First-principles data

r²SCAN+D3 predicts that hcp Tm has a lattice constant a of 3.506 Å and a lattice constant c of 5.622 Å. Measurements on it find a = 3.54, c = 5.55 Å (hcp, 298 K).

MS2 predicts that Heusler Rh2CuSn has a lattice constant a of 6.128 Å. In experiments on it, a = 6.146 Å (Heusler).

HSE06 predicts that alpha-Bi2Se3 has a lattice constant a of 4.147 Å and a lattice constant c of 31.371 Å. Experimentally, Bi2Se3 (R-3m) has a = 4.134, c = 28.68 Å (rhombohedral layered, single crystal, hexagonal setting, X-ray diffraction).